ordered In0.4Ga0.2Al0.4N (space group I-4m2) by PBEsol -> lowest zone-center optical phonon frequency (negative if imaginary) 88.98 cm-1
MgBiO3 (space group R-3), +2% biaxial strain in the (10-10) plane by HSE06 -> c 15.26 Å, ρ_calc 6.832 g/cm³, mean nearest-neighbour distance 2.086 Å, shortest Bi–neighbor distance in the first coordination shell 2.118 Å, first-shell Bi bond distance (max.) 2.375 Å, (10-10) out-of-plane strain -1.330 %
Cd2Nb (space group P6/mmm) by MACE-MPA-0 (machine-learned potential) -> bulk modulus 104 GPa
AlAuBaGa2 (space group Imm2) by PET-OMat-S (machine-learned potential) (remark: without LO-TO splitting) -> top zone-centre optical mode 225 cm-1
Al2N (space group R-3m) by HSE06+D3(BJ) -> calculated band gap 0.0 eV
IrSnTe (space group P21/c) by HSE06 -> calculated band gap 0.5 eV
rhombohedral CNi3 by rMS-RPBEl -> DOS within ~0.2 eV of EF 0.649 states/eV per atom
BaK2S2 (space group I4/mmm) by BEEF-vdW (remark: without LO-TO splitting) -> top zone-centre optical mode 231 cm-1
AlMg4Pd (space group I422) by LDA -> formation energy from the elements -0.3 eV per atom
CoGe (space group Pnma), lattice parameters set to CoSi values by PBEsol -> DOS within ~0.4 eV of EF 0.574 states/eV per atom, spin polarization near EF -5.74 %, largest atomic spin magnetic moment 0.149 μ_B
AuCa2 (space group Cmce), +1% strain applied along the [100] axis by r2SCAN -> first-shell Ca bond distance (max.) 2.962 Å
Nb2S6Sn (space group P-3m1) by rVV10 -> bulk modulus 44 GPa
Co2Fe8InSn (space group I4/mmm) by PET-OMat-S (machine-learned potential) -> arithmetic mean of the Voigt and Reuss shear moduli 60.62 GPa, Young's modulus (Voigt–Reuss–Hill average) 150.2 GPa, single-crystal elastic constant C11 198.1 GPa, single-crystal elastic constant C12 28.12 GPa, single-crystal elastic constant C13 72.43 GPa, single-crystal elastic constant C33 124.7 GPa
Al2Se5 (space group I4/m), +2% strain applied along the [100] axis by r2SCAN -> calculated band gap 1.8 eV
ordered CaCuP0.5As0.5 (space group P-6m2), under uniaxial strain of +1.6% in the [1-100] direction, other dimensions fixed by r2SCAN (remark: without LO-TO splitting) -> top zone-centre optical mode 262 cm-1
InMgRh2 (space group Fm-3m) by PET-OMAD-S (machine-learned potential) (remark: without LO-TO splitting) -> top zone-centre optical mode 282 cm-1
PdCu4Sb (space group F-43m), +2.25% shear strain between [001] and [110] by PBEsol -> lowest zone-center optical phonon frequency (negative if imaginary) 31.05 cm-1
ordered AgAlSe0.5S1.5 (space group C2) by HSE06 -> maximum zone-centre phonon frequency ω_max of the modelled cell 437.0 cm-1
TaTiZn (space group P4/nmm) by PBEsol -> ρλ perpendicular to the c-axis 8.825 10⁻¹⁶ Ω m², ρ0 × λ (∥ c) 20.95 10⁻¹⁶ Ω m², isotropic Poisson ratio (VRH) 0.327, longitudinal wave velocity of the polycrystalline aggregate 4.509 km s⁻¹, speed of sound (shear waves, polycrystal) 2.288 km s⁻¹, elastic Debye temperature θD 302.4 K
BaAgBiS3 (space group P21/m) by MACE-MPA-0+D3(BJ) (machine-learned potential) -> elastic Debye temperature θD 218.4 K
Cd2K2OSe2 (space group C2/m) by HSE06 -> cell volume per atom 26 Å^3/atom
ordered MgAl0.5Ga1.5O4 (space group R-3m), [11-20], [1-100] shear strain component = +1.5% by PBEsol+D3 -> strain energy 0.658 meV atom⁻¹, shearing stress 1.388 GPa
Ba3IrO6 (space group C2/m) by optPBE-vdW (remark: not the ground state) -> formation energy from the elements -2.2 eV per atom
AlBN2 (space group R3m), at 1.5 GPa by HSE06 -> calculated band gap 4.2 eV
AcScWO6 (space group P312) by PBEsol -> me* 2.14 mₑ
O2Si (space group C2221), +3% strain applied along the [001] axis by TASK -> calculated direct band gap 8.710 eV; vs lab value: unstrained O2Si (P42/mnm): optical gap = 8.75 eV (single crystal, 290 K, optical absorption threshold)
Lu4NO3 (space group Pm-3m) by PBEsol -> bulk modulus 173 GPa
Ag2GeTe2S (space group Cmc21) by r2SCAN-L -> formation energy from the elements -0.1 eV per atom
MgCd2PbSSe3 (space group Pm), on the lattice of MgCd2HgSSe3 by B3PW91 -> calculated band gap 1.5 eV
LaCo2As2 (space group Fmmm) by PBEsol -> total magnetic moment per atom 0.3 μ_B/atom; vs lab value: LaCo2As2 (I4/mmm): saturation moment per atom = 0.2 μB (single crystal, 2 K, magnetization against field)
BaGaPd (space group P-6m2) by PBEsol -> cell volume per atom 26 Å^3/atom
IrLiTe2 (space group P-3m1) by BLYP (remark: without LO-TO splitting) -> top zone-centre optical mode 194 cm-1